Calculated properties

crystal, symmetry, case, method, cell volume per atom [Å3/atom], measured
ScRh2PtB, P4/mmm, -, HSE06, 13.9, -
Cs3RhF6, "R-3, rhombohedral", -, r2SCAN, 21.3, -
SrSO4, "I41/amd, tetragonal", -, PET-OMat-S (machine-learned potential), 14.5, SrSO4 (Pnma): volume 12.79 Å³/atom (diffraction)
Heusler HfPd2Sn, Fm-3m, +0.8% biaxial strain in the (001) plane, BEEF-vdW, 18.2, -